DFT results

* Ga6AsN5 (P31m): GFN1-xTB (tight binding) (remark: without LO-TO splitting) top zone-centre optical mode 464 cm⁻¹
* ordered W0.75Mo0.25S2 (P-6m2): LDA computed energy band gap 0.75 eV [experiment: W0.75Mo0.25S2 (alloy, P63/mmc): band gap = 2.27 eV (1 layer, 300 K, scanning tunnelling spectroscopy)]
* TaNb2WC2 (P3m1), ordered P3m1 structure with 40% unlike-atom pairs: optB86b-vdW DOS near E_F (about ±0.4 eV) 0.369 states/eV per atom
* ScInSiGeO7 (P1): GGA-PBE effective mass of electrons 0.44 mₑ
* ordered AlP0.6As0.4 (R3m): PET-OMat-S (machine-learned potential) ΔH_f -0.56 eV/atom
* β-LiAl: r²SCAN (remark: without LO-TO splitting) top zone-centre optical mode 364 cm⁻¹
* Zr2N2O (Pm): HSE06@PBE (remark: doubtful: the step to a band edge, which was taken from another method's bands, may not hold here) computed energy band gap 0.00 eV
* TaSbO5 (I4mm): GGA-PBEsol effective mass of electrons 0.93 mₑ
* 6H-SiC (P63mc), -2% biaxial strain in the (0001) plane: HSE06@PBE computed energy band gap 2.82 eV [experiment: unstrained SiC (6H, P63mc): band gap = 3.02 eV]
* MoVS2Te2 (P3m1): HSE net spin moment 0.17 μ_B/atom
* HfSi2Ge3 (I-4m2): MACE-MPA-0 (machine-learned potential) (remark: doubtful: it relaxed to a cell whose proportions differ from the given one's by over 8%) bulk modulus B 61 GPa
* TiRuPtAl (P4mm): SevenNet-l3i5 (machine-learned potential) C44 74.50 GPa, isotropic Poisson ratio (VRH) 0.400
* ordered Zr0.75Ti0.25Si (Pm): r²SCAN computed energy band gap 0.00 eV
* ScTi2V (Pmm2): GGA-PBE mass density 4.474 g/cm^3, mean nearest-neighbor separation 2.796 Å, unit-cell parameter a 2.911 Å, cell length b 4.624 Å, c 5.283 Å, mean bond length between the Ti site and its 12 nearest neighbours 2.936 Å
* AlIn3NSb3 (R3m): PET-OMat-S+D3(BJ) (machine-learned potential) (remark: doubtful: the cell is unstable against strain in DFT) C44 11.20 GPa, isotropic Poisson ratio (VRH) 0.350, longitudinal acoustic velocity (polycrystalline average) 3.529 km s⁻¹, transverse sound velocity v_t of the polycrystalline aggregate 1.694 km s⁻¹, Debye characteristic temperature from elastic data 188.3 K
* ordered Hf0.25Ti0.75N (Cmmm), biaxial ε_∥ = +2%, (100) plane: r²SCAN DOS near E_F (about ±0.2 eV) 0.419 states/eV per atom, strain energy per atom 14.02 meV per atom, half-trace of the in-plane stress tensor (compression negative) 11.07 GPa